tetragonal Sr3Al2O6 [No. 139] was studied in DD-r2SCANH, where its calculated VBM–CBM gap equals 5.09 eV. Experiment gives Sr3Al2O6 (Pa-3) a band gap of 6.3 eV. cubic Ba2YAuO6 [No. 225] was studied in HSE06, where its calculated VBM–CBM gap equals 3.34 eV. rhombohedral SrTiO3 [No. 148] was studied in HSE03, where its calculated VBM–CBM gap equals 5.12 eV. Experimentally, SrTiO3 (Pm-3m) has a band gap of 3.1 eV (powder, diffuse reflectance). orthorhombic Cd2SnO4 (biaxially strained by +1.2% in the (100) plane) was studied in r2SCAN+SOC, where its calculated VBM–CBM gap equals 1.08 eV.